With PET-OMAD-S (machine-learned potential), we obtain for orthorhombic MoTa₅ (space group #65) a bulk modulus of 185 GPa.
With GGA-PBEsol, we obtain for neutral gold on the magnesium site (AuMg) (7-fold site) in rhombohedral Au₂NiMg₄ (space group #166) (calculated in a cell of 28 atoms) a density of states within about 0.4 eV of the Fermi level of 0.366 states/eV per atom.
Calculations on a neutral calcium-site vacancy (VCa) in tetragonal Pd₉ZrCa₂ (space group #123) (calculated in a cell of 24 atoms) with r2SCAN+SOC yield a density of states within about 0.4 eV of the Fermi level of 0.717 states/eV per atom.
Calculations on monoclinic BeCd₄MgS₃Te₃ (space group #8) with r2SCAN50 yield a median energy of the optical transitions of 8.411 eV.
With GGA-PBEsol, we obtain for cubic Cr₃Si (space group #223) a volume of 11.1 Å³ per atom. Experiment gives Cr3Si (Pm-3n) a volume of 11.81 Å³/atom (diffraction).
Calculations on a neutral Ni vacancy (11-fold site) in Pd3Ni3Ag2Sn4 (space group P2/m) (24-atom cell) with HSE yield a density of states within about 0.4 eV of the Fermi level of 0.268 states/eV per atom.
With r²SCAN, we obtain for neutral gallium on the selenium site (GaSe) in tetragonal GaCu₂BaSe₄ (space group #121) (calculated in a cell of 32 atoms) a mean outward shift of the defect site's first shell of neighbours of 0.074 Å and a largest shift of a host atom of 0.268 Å.
Calculations on tetragonal SiS2 (space group I-42d) with MACE-MPA-0 (machine-learned potential) yield a shear modulus (Hill average) of 17.46 GPa, a Young's modulus (Hill average) of 42.81 GPa, an elastic constant C11 of 48.05 GPa, an elastic constant C12 of 0.51 GPa, an elastic constant C13 of 24.57 GPa and an elastic constant C33 of 54.32 GPa.
Calculations on a neutral gallium-site vacancy (VGa) in orthorhombic AlGa₂In₃As₆ (space group #25) (24-site supercell, all Δμ = 0 relative to the elemental phases) with SCAN+rVV10 (remark: doubtful: it includes the strain energy of another functional's geometry) yield a formation energy of 3.50 eV.
With BEEF-vdW, we obtain for zirconium replacing scandium (ZrSc) in tetragonal AgSc₂Si₂ (space group #127) (sublattice concentration 1/12) a density of states within about 0.4 eV of the Fermi level of 0.472 states/eV per atom.
With HSE, we obtain for a neutral P-on-As antisite (site 3 of 5) in In2Al5P2As5 (space group Cm) (42-atom cell, from the pure elements) (remark: doubtful: it includes the strain energy of another functional's geometry) a formation energy of -0.11 eV.
Calculations on the (100) tetragonal AlPt₂MgBa surface (space group #119) (slab thickness = 4.3 Å) with r²SCAN yield a work function of 2.61 eV.